Q: What does HSEsol give for AlBP$_2$ [P-4m2, No. 115] (pressure: 15 GPa)?
A: The computed smallest valence-to-conduction band gap at the same k-point is 1.119 eV.

Task: estimate the WC result for NaNCO [R3m, No. 160] (biaxially strained by +1.5% in the (0001) plane).
Answer: computed smallest valence-to-conduction band gap at the same k-point 4.703 eV

Q: What does HSE06 give for PtS [P4$_2$/mmc, No. 131] (-0.75% axial strain in the [001] direction)?
A: The computed smallest valence-to-conduction band gap at the same k-point is 1.855 eV.
As measured, PtS (tetragonal, B17, P42/mmc) has a band gap of 0.64 eV (polycrystal, thermal gap, p-type).

Q: What does HSE06@PBE give for NaNO2 [Imm2] (+2.25% shear strain between [010] and [100])?
A: The computed smallest valence-to-conduction band gap at the same k-point is 4.535 eV.
In experiments on unstrained NaNO2 (Imm2), the optical gap is 3.14 eV (single crystal, 298 K, approximate, optical absorption edge).

Task: estimate the GW (G0W0@PBE) result for antifluorite Li$_2$S [Fm-3m, No. 225] (pressure: 10 GPa).
Answer: computed smallest valence-to-conduction band gap at the same k-point 6.798 eV

Task: estimate the LDA result for 2H delafossite AgAlO$_2$.
Answer: computed smallest valence-to-conduction band gap at the same k-point 2.711 eV

Q: What does GW (G0W0@PBE) give for Li2O [Fm-3m] (at 4 GPa)?
A: The computed smallest valence-to-conduction band gap at the same k-point is 8.284 eV.

Task: estimate the LAK result for KYTe2 [R-3m].
Answer: computed smallest valence-to-conduction band gap at the same k-point 2.644 eV

Task: estimate the HSE06@PBE result for galena (PbS) [Fm-3m].
Answer: computed smallest valence-to-conduction band gap at the same k-point 0.659 eV
When it is measured, the smallest direct gap is 0.41 eV (rocksalt, 300 K, direct).

Q: What does r2SCAN give for wurtzite ZnS [P6$_3$mc, No. 186] (biaxially strained by +0.8% in the (0001) plane)?
A: The computed smallest valence-to-conduction band gap at the same k-point is 2.803 eV.
In experiments on unstrained ZnS (2H, P63mc), the band gap is 3.91 eV (2 K, gap at Gamma).

Q: What does HSE06@PBE give for Ga$_3$AlAs$_4$ [P-4m2, No. 115]?
A: The computed smallest valence-to-conduction band gap at the same k-point is 1.574 eV.
Measurements on Ga0.75Al0.25As (alloy, F-43m) find a band gap of 1.81 eV (film, 300 K, direct, reflectivity).

Q: What does LAK give for Li$_2$ZrN$_2$ [P-3m1, No. 164] (+2% [11-20] uniaxial strain, lateral dimensions fixed)?
A: The computed smallest valence-to-conduction band gap at the same k-point is 3.017 eV.

Q: What does HSE06@PBE give for BAl2As3 [Imm2]?
A: The computed smallest valence-to-conduction band gap at the same k-point is 1.738 eV.

Task: estimate the WC result for rock-salt SrSe [Fm-3m].
Answer: computed smallest valence-to-conduction band gap at the same k-point 2.641 eV
Measurements on SrSe (Fm-3m) find a smallest direct gap of 4.47 eV (NaCl type, single crystal, 2 K, direct gap at X point).

Task: estimate the HSE06@PBE result for fluorite CdF$_2$ [Fm-3m, No. 225] (with the lattice vectors of CaF$_2$).
Answer: computed smallest valence-to-conduction band gap at the same k-point 5.582 eV
Experimentally, unstrained CdF2 (Fm-3m) has a smallest direct gap of 8.4 eV.

Task: estimate the GW (G0W0@PBE) result for B3 AlAs.
Answer: computed smallest valence-to-conduction band gap at the same k-point 2.706 eV
As measured, AlAs (F-43m) has a smallest direct gap of 3.14 eV (zincblende, 300 K, transmission).

Q: What does PBE give for BaCO$_3$ [R3m, No. 160] (+1.5% axial strain in the [0001] direction)?
A: The computed smallest valence-to-conduction band gap at the same k-point is 4.525 eV.

Q: What does PBE0@PBE give for zinc-blende BP [F-43m]?
A: The computed smallest valence-to-conduction band gap at the same k-point is 4.982 eV.
In experiments on BP (F-43m), the smallest direct gap is 4.25 eV (film, photo- and electroreflectance).

Task: estimate the PBE result for ZnTe [F-43m].
Answer: computed smallest valence-to-conduction band gap at the same k-point 1.072 eV
Experimentally, it has a band gap of 2.28 eV (zincblende, 300 K).

Task: estimate the PBE0 result for rock-salt BaSe [Fm-3m] (-3% uniaxial strain along [111], other dimensions held).
Answer: computed smallest valence-to-conduction band gap at the same k-point 3.671 eV
In the lab, unstrained BaSe (NaCl structure, Fm-3m) shows a smallest direct gap of 3.66 eV (2 K, at X).

Q: What does vdW-DF-C09 give for KYS$_2$ [R-3m, No. 166]?
A: The computed smallest valence-to-conduction band gap at the same k-point is 2.823 eV.

Task: estimate the HSE06@PBE result for zinc-blende CdSe [F-43m, No. 216] (+2.4% biaxial strain parallel to (001), zero out-of-plane strain).
Answer: computed smallest valence-to-conduction band gap at the same k-point 1.207 eV
In the lab, unstrained CdSe (sphalerite, F-43m) shows a band gap of 1.7 eV (300 K, direct).

Q: What does HSE06@PBE give for bromellite (BeO) (biaxially strained by -1% in the (0001) plane)?
A: The computed smallest valence-to-conduction band gap at the same k-point is 9.695 eV.
Experimentally, unstrained BeO (wurtzite, P63mc) has a band gap of 10.6 eV.

Q: What does HSE06 give for YGaN$_2$ [P-4m2, No. 115] (pressure: 2.5 GPa)?
A: The computed smallest valence-to-conduction band gap at the same k-point is 2.871 eV.